Calculated properties

Calculations on trigonal BaSr2ZrAl2O9 (P-3m1) with r²SCAN yield a formation energy of -3.05 eV per atom. With PET-OMAD-S+D3(BJ) (machine-learned potential), we obtain for triclinic CH2N4 (P1) a formation energy of 0.00 eV per atom. Measurements on CH2N4 (P1) find a formation enthalpy of 236 kJ/mol (quoted from the NIST WebBook). Calculations on tetragonal TaVCrRu (P4mm) with PBEsol+DMFT yield a largest lasting moment of a d shell in the paramagnet of 0.122 μB, a largest instantaneous moment of a d shell of 1.861 μB and a mass enhancement of the quasiparticles of 1.170. With HSE, we obtain for monoclinic Zr2CoSi2 (C2/m) a lowest optical phonon at the zone centre (negative if imaginary) of 130.3 cm⁻¹. With r²SCAN, we obtain for rhombohedral NiSnF6 (R-3) (-2% axial strain in the [0001] direction) a lowest optical phonon at the zone centre (negative if imaginary) of 134.9 cm⁻¹. Calculations on inverse Heusler Fe2CoSi (F-43m) with r2SCAN+SOC yield a density of states within about 0.2 eV of the Fermi level of 0.521 states/eV per atom, a largest spin moment on one atom of 2.782 μB and a largest orbital moment on one atom, in size of 0.036 μB. With r²SCAN, we obtain for monoclinic Y2NO (C2/m) a density of states within about 0.4 eV of the Fermi level of 0.249 states/eV per atom. With PET-OMat-S (machine-learned potential), we obtain for tetragonal Zr2Ni2AlSb (I-42d) a shear modulus (Hill average) of 72.15 GPa, a Young's modulus (Hill average) of 180.9 GPa, an elastic constant C11 of 240.1 GPa, an elastic constant C12 of 65.60 GPa, an elastic constant C13 of 63.35 GPa and an elastic constant C33 of 235.0 GPa. Calculations on cubic Sn3InO (Pm-3m) ((001) plane strained biaxially by -2%) with GGA-PBEsol (remark: without LO-TO splitting) yield a highest zone-center phonon of 104 cm⁻¹. Calculations on tetragonal Ba4SbSe2Br (I4/mmm) with GGA-PBEsol yield a bulk modulus of 33 GPa. Calculations on Ni4Al3In5 (P-43m) with GGA-PBEsol yield a theoretical band gap of 0.00 eV. Calculations on orthorhombic AgTlTe (Cmcm) with vdW-DF3-opt2 (remark: doubtful) yield a theoretical smallest direct gap of 0.585 eV.